Computed values

PET-OMat-S (machine-learned potential) gives cubic Be4Se3S in P-43m (remark: without LO-TO splitting) a highest optical phonon frequency at Γ of 611 cm-1.
MACE-MPA-0 (machine-learned potential) predicts that tetragonal Ba2PbNbO6 in P4/mmm (remark: without LO-TO splitting) has a highest optical phonon frequency at Γ of 668 cm-1.
When HfO2 (P21/c) is measured, the highest zone-centre phonon is 773 cm⁻¹ (Raman scattering). DFT (r2SCAN) gives rutile hafnia (remark: without LO-TO splitting) a highest optical phonon frequency at Γ of 801 cm-1.
DFT (LDA) predicts that a sheet of CdI2 (+3% biaxial strain in its plane) (remark: without LO-TO splitting) has a highest optical phonon frequency at Γ of 140 cm-1.
PET-OMat-S (machine-learned potential) predicts that monoclinic Pt3Ni5Si8 in Cm (remark: without LO-TO splitting) has a highest optical phonon frequency at Γ of 406 cm-1.
Experimentally, unstrained BaTiO3 (P4mm) has a highest zone-centre phonon of 515 cm⁻¹ (single crystal, Raman). rigid-ion Morse (force field) gives tetragonal BaTiO3 in P4mm (+2.4% uniaxial strain along [001]) (remark: doubtful; without LO-TO splitting) a highest optical phonon frequency at Γ of 644 cm-1.
As measured, unstrained TiO2 (rutile, P42/mnm) has a highest zone-centre phonon of 826 cm⁻¹ (Raman-active B2g mode). DFT (r2SCAN) gives rutile (titanium dioxide) (biaxially strained by -1% in the (001) plane) (remark: without LO-TO splitting) a highest optical phonon frequency at Γ of 831 cm-1.
MACE-MPA-0 (machine-learned potential) gives trigonal GeZn3O4 in P3m1 (remark: without LO-TO splitting) a highest optical phonon frequency at Γ of 538 cm-1.
DFT-PBEsol predicts that TiAl3-type Pd3Ta (remark: without LO-TO splitting) has a highest optical phonon frequency at Γ of 218 cm-1.
MACE-MPA-0 (machine-learned potential) gives HgSnCO in R3m (remark: without LO-TO splitting) a highest optical phonon frequency at Γ of 559 cm-1.
PET-OMAD-S (machine-learned potential) gives trigonal CdHgS2 in P3m1 (remark: without LO-TO splitting) a highest optical phonon frequency at Γ of 289 cm-1.
In the lab, unstrained TaP (I41md) shows a highest zone-centre phonon of 411 cm⁻¹ (single crystal, Raman at room temperature). DFT-PBEsol predicts that tetragonal tantalum phosphide in I4_1md (sheared by +3.38% between the [100] and [001] axes) (remark: without LO-TO splitting) has a highest optical phonon frequency at Γ of 413 cm-1.
SevenNet-0 (machine-learned potential) predicts that YPtSb in F-43m (remark: without LO-TO splitting) has a highest optical phonon frequency at Γ of 154 cm-1.
DFT-PBEsol predicts that In3GaP3Sb in Pmm2 (remark: without LO-TO splitting) has a highest optical phonon frequency at Γ of 330 cm-1.
DFT-PBEsol predicts that trigonal InGaAlP3 in P3m1 (remark: without LO-TO splitting) has a highest optical phonon frequency at Γ of 435 cm-1.
MACE-MPA-0 (machine-learned potential) predicts that LiFe6Ga4 in R-3m (remark: without LO-TO splitting) has a highest optical phonon frequency at Γ of 489 cm-1.
DFT-PBE predicts that Sr2ZnN2 in I4/mmm (+2% biaxial strain in the (001) plane) (remark: without LO-TO splitting) has a highest optical phonon frequency at Γ of 644 cm-1.
DFT (LDA) predicts that a sheet of Sb2Te3 (remark: without LO-TO splitting) has a highest optical phonon frequency at Γ of 183 cm-1.
MACE-MPA-0 (machine-learned potential) predicts that orthorhombic CoFe3B2 in Fmm2 (remark: without LO-TO splitting) has a highest optical phonon frequency at Γ of 527 cm-1.
DFT-PBEsol gives orthorhombic Li3Ag2F5 in Immm (remark: without LO-TO splitting) a highest optical phonon frequency at Γ of 538 cm-1.
DFT (LDA) gives CuSnO2 in P4mm (remark: without LO-TO splitting) a highest optical phonon frequency at Γ of 550 cm-1.
EAM (force field) predicts that rhombohedral FeCu in R-3m (remark: without LO-TO splitting) has a highest optical phonon frequency at Γ of 267 cm-1.
PET-OMat-S (machine-learned potential) gives hexagonal NbWCo6 in P-6m2 (remark: without LO-TO splitting) a highest optical phonon frequency at Γ of 290 cm-1.
DFT-PBEsol predicts that tetragonal ThNi2Ge2 in I4/mmm (biaxially strained by -0.75% in the (001) plane) (remark: without LO-TO splitting) has a highest optical phonon frequency at Γ of 262 cm-1.